Calculated properties

L12 In3Y by GGA-PBEsol => electron-phonon coupling strength λ 0.473, mean free path of electrons at room temperature 9.609 nm
MoNb [Pm-3m, No. 221] by GGA-PBEsol => electron-phonon coupling strength λ 0.280, mean free path of electrons at room temperature 15.97 nm
fcc Al, (110) plane strained biaxially by -0.5% by r²SCAN (remark: doubtful: the k-mesh, or the interpolation on it, may be too coarse) => electron-phonon coupling strength λ 0.367, mean free path of electrons at room temperature 27.88 nm; vs measured: unstrained Al (Fm-3m): electron–phonon coupling constant 0.38 (by McMillan's formula)
NiCu3 [P-6m2] by GGA-PBEsol (remark: doubtful) => electron-phonon coupling strength λ 0.128
ZrMo2 [Fd-3m], on the lattice of ZrZn2 by r²SCAN => electron-phonon coupling strength λ 0.294, mean free path of electrons at room temperature 10.82 nm
antiperovskite Ti3InC [Pm-3m] by GGA-PBEsol => electron-phonon coupling strength λ 0.257, mean free path of electrons at room temperature 4.178 nm
LiSr [Pm-3m, No. 221] by r²SCAN => electron-phonon coupling strength λ 0.336, mean free path of electrons at room temperature 13.71 nm
B1 HfN by r²SCAN => electron-phonon coupling strength λ 0.970, mean free path of electrons at room temperature 4.320 nm
cubic TiC by GGA-PBEsol => electron-phonon coupling strength λ 0.194, mean free path of electrons at room temperature 22.20 nm
Ta [Im-3m], at 1.5 GPa by GGA-PBEsol => electron-phonon coupling strength λ 0.934, mean free path of electrons at room temperature 3.785 nm; vs measured: Ta (Im-3m) at ambient pressure: electron–phonon coupling constant 0.65 (empirical value)
rocksalt HfC by GGA-PBEsol => electron-phonon coupling strength λ 0.176, mean free path of electrons at room temperature 24.06 nm
AlB2-type ScB2, applied [11-20]–[1-100] shear of +2.25% by r²SCAN => electron-phonon coupling strength λ 0.321, mean free path of electrons at room temperature 13.39 nm
alpha-Ca, applied [001]–[110] shear of +1.5% by r²SCAN (remark: doubtful) => electron-phonon coupling strength λ 0.125
NbAlC2 [P3m1, No. 156] by GGA-PBEsol (remark: doubtful) => electron-phonon coupling strength λ 0.719
C15 Rh2La by GGA-PBEsol => electron-phonon coupling strength λ 0.299, mean free path of electrons at room temperature 6.750 nm
rocksalt NbC by GGA-PBEsol (remark: doubtful: the k-mesh, or the interpolation on it, may be too coarse) => electron-phonon coupling strength λ 0.803, mean free path of electrons at room temperature 4.095 nm; vs measured: electron–phonon coupling constant 0.61
RuNbSi [F-43m, No. 216] by GGA-PBEsol (remark: doubtful) => electron-phonon coupling strength λ 1.339, mean free path of electrons at room temperature 1.262 nm
bcc Nb by r²SCAN (remark: doubtful) => electron-phonon coupling strength λ 1.576; vs measured: electron–phonon coupling constant 0.98 (tunnelling)
rock-salt ZrC [Fm-3m], +3% uniaxial strain along [110] by GGA-PBEsol => electron-phonon coupling strength λ 0.181, mean free path of electrons at room temperature 20.26 nm
YAl2 [Fd-3m] by r²SCAN => electron-phonon coupling strength λ 0.352, mean free path of electrons at room temperature 7.635 nm
fcc Ir [Fm-3m], +6.75% shear strain between [001] and [110] by r²SCAN => electron-phonon coupling strength λ 0.515, mean free path of electrons at room temperature 7.138 nm; vs measured: unstrained Ir (Fm-3m): electron–phonon coupling constant 0.34 (by McMillan's formula, from Tc and Debye temperature with mu* = 0.13)
B1 ScS by r²SCAN => electron-phonon coupling strength λ 0.915, mean free path of electrons at room temperature 2.601 nm; vs measured: electron–phonon coupling constant 0.61 (rocksalt, ceramic, by McMillan's formula, specific heat with McMillan formula)
Na [Im-3m], +1.12% shear strain between [110] and [001] by GGA-PBEsol => electron-phonon coupling strength λ 0.182, mean free path of electrons at room temperature 38.84 nm; vs measured: unstrained Na (Im-3m): electron–phonon coupling constant 0.16 (recommended thermodynamic lambda)
Mg3La [Fm-3m, No. 225] by GGA-PBEsol => electron-phonon coupling strength λ 0.298, mean free path of electrons at room temperature 8.112 nm
B2 MgAg [Pm-3m] by r²SCAN => electron-phonon coupling strength λ 0.235, mean free path of electrons at room temperature 25.90 nm
AuCu3-type Ga3Sc, ε_biax = -2.25% in the (111) plane, all other strains zero by GGA-PBEsol (remark: doubtful) => electron-phonon coupling strength λ 0.436; vs measured: unstrained Ga3Sc (Pm-3m): electron–phonon coupling constant 0.45 (by McMillan's formula, inverted McMillan formula from Tc and the Debye temperature)
TiHfGe2Si2 [F222, No. 22] by GGA-PBEsol => electron-phonon coupling strength λ 0.338, mean free path of electrons at room temperature 10.35 nm
bcc Rb by r²SCAN => electron-phonon coupling strength λ 0.097, mean free path of electrons at room temperature 53.44 nm
AlZr3 [Pm-3m, No. 221], at 4 gigapascals by GGA-PBEsol => electron-phonon coupling strength λ 0.399, mean free path of electrons at room temperature 5.094 nm
inverse perovskite InSc3N by r²SCAN => electron-phonon coupling strength λ 0.171, mean free path of electrons at room temperature 9.804 nm
fluorite-type In2Au by GGA-PBEsol => electron-phonon coupling strength λ 0.386, mean free path of electrons at room temperature 15.55 nm
fcc La [Fm-3m, No. 225] by GGA-PBEsol (remark: doubtful) => electron-phonon coupling strength λ 3.208, mean free path of electrons at room temperature 0.846 nm; vs measured: La (α, P63/mmc): electron–phonon coupling constant 0.76